* Ba1 O6 Pb1 Zr2 (space group Imm2): LDA electron effective mass 0.62 m_e
* Ga1 In1 Ir2 (space group P4/mmm), (110) facet, 6.3-Å-thick slab: r²SCAN DOS within ~0.2 eV of EF 0.711 states/eV per atom
* stannite-type CuZn2InS4, (100) facet, 13.6-Å-thick slab: r2SCAN+D3(BJ)-ATM+SOC (remark: doubtful: it includes the strain energy of another functional's geometry) surface energy per unit area 1.19 J/m²
* Co1 P1 Se1 (space group Pbca), (001) facet, 5.5-Å-thick slab: HLE16 CBM depth below vacuum 6.02 eV
* Cd1 Se4 Sn3 (space group R-3m): r²SCAN (remark: doubtful: the gap is so narrow that the bands may be crossed or inverted) calculated smallest valence-to-conduction band gap at the same k-point 0.049 eV
* wurtzite CdS, tin on the cadmium site (Sn_Cd), 1-in-24 replacement: r2SCAN+D3(BJ)-ATM (remark: doubtful) calculated maximum gap around the Fermi energy 0.851 eV [experiment: undoped CdS (P63mc): band gap 2.42 eV]
* Cu3 Mo1 Te4 (space group P-43m), phosphorus on the tellurium site (P_Te), 1-in-16 replacement: PET-MAD-S 1.6 (machine-learned potential) ΔE_sub 0.08 eV
* Au1 In2 Ni2 (space group P4/mbm), (100) facet, 6.9-Å-thick slab: HSE calculated bandgap energy 0.00 eV